We ran r2SCAN+U on K2Ni2F9 (P1) and found that its volume is 13.9 Å³ per atom.

We ran r2SCAN+U on Sr2FeMoO6 (P2_1/c) and found that its volume is 12.5 Å³ per atom. In experiments on Sr2FeMoO6 (I4/mmm), the volume is 12.28 Å³/atom (diffraction).

When LuScCu2Si2 (P-6m2) is calculated with r2SCAN, the volume is 16.3 Å³ per atom.

When CsTl4I5 (Cmcm) is calculated with r2SCAN+rVV10, the volume is 40.6 Å³ per atom.

We ran r2SCAN+rVV10 on orthorhombic MnNiGe (Pnma) and found that its volume is 13.0 Å³ per atom.

When LiAgMnS2 (I2_12_12_1) is calculated with BEEF-vdW, the volume is 19.8 Å³ per atom.

We ran r2SCAN+U on Cs2Co2O5 (R32) and found that its volume is 22.2 Å³ per atom.

We ran r2SCAN on ScTi4S5 (P-6m2) and found that its volume is 15.5 Å³ per atom.

We ran r2SCAN+rVV10 on GdGaF6 (R-3) and found that its volume is 13.8 Å³ per atom.

We ran r2SCAN+rVV10 on CsBiZrS4 (Pmc2_1) and found that its volume is 26.8 Å³ per atom.